Calculated properties

crystal	symmetry	case	method	remark	calculated band gap Eg [eV]	measured
V3InN	Cmcm	-	HSE06	-	0.00	-
Ni12AlP3	#123	-0.8% biaxial strain in the (100) plane	HISS	-	0.00	-
lithium hexafluorostannate (Li2SnF6)	#162	-	HSE12s	-	8.43	-
1T-palladium diselenide	-	started as C2/m	HSE12	-	0.00	PdSe2 (layered pentagonal, Pbca): band gap 0.5 eV (optical transmission and reflection)
Li2CaZrAs4	P4mm	+1.5% biaxial strain in the (110) plane, other dimensions held	optB88-vdW	-	0.00	-
Zn3AsCl2Br	#6	-	HSE06	-	2.15	-
rutile titanium dioxide	#136	-	GW (G0W0@HSE06)	-	3.62	band gap 3.05 eV (rutile, 298 K)
Cd3Ge5Se2Te6	Cm	-	HSE06	doubtful: so small a gap may close between the k-points	0.08	-
L12 VPd3	-	+1% biaxial strain in the (001) plane, other dimensions held	r²SCAN	-	0.00	-
scheelite-type yttrium orthovanadate	-	at 3 GPa	HSE06	-	4.50	YVO4 (I41/amd) at ambient pressure: band gap 3.5 eV (host of activated phosphor)
BaCaNH	#186	-1.2% uniaxial strain along [0001]	HSE06	-	2.73	-
Sc2CuAlO5	#156	-	TPSSh	-	0.88	-